First-principles data

[r2SCAN, from the optical spectrum] hexagonal Ca7Mg6Si14 (#191): Drude plasma frequency = 2.54 eV
[r2SCAN, from the optical spectrum] hexagonal Mg6PdAl2 (#189): Drude plasma frequency = 5.03 eV
[PBEsol, from the optical spectrum] monoclinic YCI (#12), wavelength: 633, thickness: 10: Drude plasma frequency = 2.80 eV
[PBEsol, from the optical spectrum] tetragonal HfSiTe (#129), wavelength: 633, thickness: 10: Drude plasma frequency = 3.35 eV
[r2SCAN, from the optical spectrum] trigonal Cu3AlO2 (#164): Drude plasma frequency = 4.32 eV
[PBEsol, from the optical spectrum] triclinic Na7CdBC57 (#1), wavelength: 633, thickness: 10: Drude plasma frequency = 2.85 eV
[r2SCAN, from the optical spectrum] tetragonal NaNi2As2 (#139): Drude plasma frequency = 5.06 eV
[r2SCAN+rVV10, from the optical spectrum] orthorhombic Hf3InN (#63): Drude plasma frequency = 3.84 eV
[r2SCAN, from the optical spectrum] hexagonal AlB (#194): Drude plasma frequency = 9.58 eV
[r2SCAN, from the optical spectrum] tetragonal LuCo2Si2 (#139): Drude plasma frequency = 4.17 eV
[r2SCAN, from the optical spectrum] 1T-TaSe2 (P-3m1): Drude plasma frequency = 4.28 eV [experimental value: TaSe2 (P63/mmc): plasma energy 0.746 eV (single crystal, along c, polarised reflectivity)]
[r2SCAN, from the optical spectrum] monoclinic Hf2TaN4 (#12): Drude plasma frequency = 3.23 eV
[r2SCAN, from the optical spectrum] tetragonal Li2MgPb3 (#123): Drude plasma frequency = 8.30 eV
[r2SCAN, from the optical spectrum] Ca4NiAu (Pmc21): Drude plasma frequency = 3.03 eV
[r2SCAN+rVV10, from the optical spectrum] tetragonal CaIrN (#123): Drude plasma frequency = 6.27 eV
[r2SCAN+rVV10, from the optical spectrum] monoclinic LuCCl (#12): Drude plasma frequency = 4.09 eV
[r2SCAN+rVV10, from the optical spectrum] hexagonal ordered Na0.5Li1.5Pt (#187): Drude plasma frequency = 5.47 eV
[r2SCAN, from the optical spectrum] tetragonal SrGaN (#129): Drude plasma frequency = 3.41 eV
[r2SCAN, from the optical spectrum] cubic Sc2Ru6C (#225), wavelength: 633, thickness: 10: Drude plasma frequency = 4.86 eV
[r2SCAN, from the optical spectrum] tetragonal Zr5Te4 (#87): Drude plasma frequency = 2.49 eV
[r2SCAN, from the optical spectrum] orthorhombic Mo3NiB3 (#63): Drude plasma frequency = 3.86 eV
[r2SCAN+rVV10, from the optical spectrum] tetragonal BaMg2SnGe (#129), wavelength: 633, thickness: 10: Drude plasma frequency = 4.16 eV
[r2SCAN+rVV10, from the optical spectrum] tetragonal Au2Tl2Br (#139): Drude plasma frequency = 4.31 eV
[r2SCAN, from the optical spectrum] BiO2 (P42/mnm): Drude plasma frequency = 3.63 eV
[r2SCAN+rVV10, from the optical spectrum] OsB (P-6m2): Drude plasma frequency = 6.61 eV
[r2SCAN, from the optical spectrum] CaTaN2 (R-3m): Drude plasma frequency = 5.35 eV
[r2SCAN+rVV10, from the optical spectrum] tetragonal KPt2Al2 (#139): Drude plasma frequency = 5.56 eV
[r2SCAN+rVV10, from the optical spectrum] hexagonal PbTaS2 (#194): Drude plasma frequency = 4.67 eV
[r2SCAN+rVV10, from the optical spectrum] cubic BaHg2Bi (#225): Drude plasma frequency = 4.84 eV
[r2SCAN, from the optical spectrum] LuPd2Al (Fm-3m): Drude plasma frequency = 6.23 eV
[r2SCAN, from the optical spectrum] YRhGa (Pnma): Drude plasma frequency = 3.74 eV
[r2SCAN, from the optical spectrum] Li7Cu4Si4 (P-43m): Drude plasma frequency = 6.23 eV